First-principles data

Crystal	Symmetry	System	Functional	Result	experimental value
ruthenium diboride (RuB₂)	Pmmn, #59	neutral boron self-interstitial (Bᵢ), 24-atom host supercell	r2SCAN	electronic density of states near the Fermi level (within about 0.4 eV) 0.257 states/eV per atom	-
Bi1 Cl2 Cu1 S1(1 0 0) surface	Cmcm, #63	film thickness 8.0 Å	PBEsol+D3	ionization potential 5.46 eV	-
B1 scandium nitride	-	-	r2SCAN	mean atomic volume 11.5 Å3/atom	volume 11.39 Å³/atom (diffraction)
C7Si	P3m1	(11-20) surface, 4.0 Å film	PBEsol	work function 5.21 eV	-